Computed values

Compound  Space group  System  Theory  Remark  Result  expt.
Ca-Pt-Ga-Sn compound Ca2Pt4GaSn3  P-4m2  H_{i}[0] center, 30-atom simulation cell  r²SCAN  -  electronic DOS in a window of about ±0.4 eV centered on the Fermi energy 0.416 states/eV per atom  -
VFeSb  P63/mmc  -  r²SCAN  -  unit-cell edge length a 4.400 Å; unit-cell parameter c 5.367 Å  -
Ta4SnC2P  P-6m2  (11-20) surface, 6.5 Å thick film  WC  doubtful: it includes the strain energy of another functional's geometry  surface energy per unit area 2.63 J/m^2  -
Mo2O2Br3Cl5  P1  -  LDA  doubtful: it includes the strain energy of another functional's geometry  energy relative to the composition-weighted average of MoOBr4 and MoOCl4 in their I4 forms 4.283 meV atom⁻¹  -
Ti-Mo compound Ti3Mo5  C2/m  (010) surface, 11.2 Å thick film  HSE  -  electron work function 4.66 eV  -
ZrPd2Si2  Cmc21  (010) surface, 16.8 Å film  r²SCAN  -  mean nearest-neighbour (NN) spacing 2.448 Å; distance between the top and bottom atomic planes of the slab 15.71 Å; minimum atomic pair distance r_min 2.313 Å  -
Rb3KZn2Ge2  Pm  Ba substituting for Rb (site 3 of 3), 1 in 12  r²SCAN  doubtful  total spin magnetic moment of the cell 0.250 Bohr magnetons; largest local magnetic moment (spin contribution) 0.021 Bohr magnetons  -
Fe-Al compound FeAl6  Cmcm  -  optB88-vdW  -  electronic DOS in a window of about ±0.4 eV centered on the Fermi energy 0.339 states/eV per atom  -
InGa5P3As3  P3m1  neutral Li interstitial, 36-atom cell, from the pure elements  r²SCAN  -  formation energy E_f 0.54 eV  -
calcium zirconate  Cmcm  (010) surface, 10.3 Å thick film  HSE  -  conduction band minimum below the vacuum level 1.15 eV  -
LiCu2TaSe4 (lithium copper tantalum selenide)  P-42m  -  r²SCAN  -  bulk modulus B0 23 GPa  -
W5Ag  Cmmm  -  EAM (force field)  without LO-TO splitting  highest-frequency Γ mode without LO–TO splitting 228 cm-1  -
Sb4Se3  R-3m  V_{Sb}[0] center (3-fold site), 28-atom simulation cell  r2SCAN+D3(BJ)  -  mean radial displacement of the defect's first coordination shell (positive outward) -0.243 Å; displacement d_max of the most displaced host atom 0.248 Å  -
Co-Cu-Al compound CoCuAl  P2_1/m  (100) surface, 11.5 Å thick film  GGA-PBEsol  -  surface energy per unit area 1.92 J/m^2  -
K2CdPbO4 (potassium cadmium lead oxide)  P2/m  Pb_{Cd}[0] center, 32 atoms per supercell, pure elements as reference  GGA-PBEsol  -  formation energy E_f 0.60 eV  -
Sc2I3 (scandium iodide)  C2/m  -  r2SCAN+D3(BJ)  -  computed largest Eg near the Fermi energy 0.517 eV; computed E_LUMO − E_HOMO 0.517 eV  -
Cd2Zn5HgS2Te6  Amm2  -  r²SCAN  doubtful  hole effective mass (harmonic mean over directions) 0.234 m_0  -
LaGa2Ge2  P-3m1  neutral Ga vacancy, 30-atom cell, from the pure elements  r²SCAN  -  formation energy E_f 0.65 eV  -
Zn2BiVO6  P-1  -  r2SCAN+D3(BJ)-ATM  -  computed largest Eg near the Fermi energy 2.982 eV; computed E_LUMO − E_HOMO 2.982 eV  band gap 2.4 eV (powder, diffuse reflectance)
Ba5Ta4O15  P-3m1  Y substituting for Ba (site 1 of 3), 1 in 5  EV93  doubtful: the moment doesn't fit the electron count, so bands are partly filled on this k-mesh  computed largest Eg near the Fermi energy 3.140 eV; computed E_LUMO − E_HOMO 0.000 eV  Ba5Ta4O15 (P-3m1): band gap 4.06 eV (undoped)
Y-Ni-Cu-Al compound Y3NiCu2Al3  P-62m  (10-10) surface, 18.0 Å thick film  GGA-PBEsol  -  electron work function 3.07 eV  -
Ge8Sn4SeSTe10  Cm  -  GGA-PBEsol  doubtful: the cells may differ in a second way, such as a distortion that only some of them made, so their differences needn't come from the stated change  electron band mass 0.24 m_0  -
TaNb2Mo9  Immm  -  r²SCAN  -  mean atomic volume 16.1 Å3/atom  -
InGa4As4Sb  Imm2  -  HSE  -  mean atomic volume 25.2 Å3/atom  -
KGaSe2 (potassium gallium selenide)  C2/c  -  GGA-PBEsol  without LO-TO splitting  highest-frequency Γ mode without LO–TO splitting 280 cm-1  -
Sc-Rh-In compound Sc4Rh5In  P4/mmm  (110) surface, 9.1 Å thick film  vdW-DF  -  computed E_gap 0.00 eV  -
Cs4IrS4 (cesium iridium sulfide)  C2/m  -  GGA-PBEsol  not the ground state  E_f -0.77 eV atom⁻¹  -
Hf-Nb-Al compound Hf3NbAl2  P-3m1  (10-10) surface, 8.3 Å thick film  HSE  -  electronic DOS in a window of about ±0.2 eV centered on the Fermi energy 0.684 states/eV per atom  -
Au3Sn2Sb2 (gold tin antimonide)  C2/m  (110) surface, 8.1 Å thick film  GGA-PBEsol  -  electronic DOS in a window of about ±0.2 eV centered on the Fermi energy 0.439 states/eV per atom  -
tin dioxide  P-3m1  free-standing 2D crystal, layer count 3  r2SCAN+D3(BJ)  doubtful  hole effective mass (harmonic mean over directions) 5.338 m_0  -
Mo-Al compound Mo2Al  P-3m1  Al_{Mo}[0] center, Al-rich limit, 27-atom supercell  OFR2  doubtful: it includes the strain energy of another functional's geometry  formation energy E_f -0.22 eV  -
W2FeB2  P4/mbm  -  GGA-PBEsol  -  E_f -0.44 eV atom⁻¹  -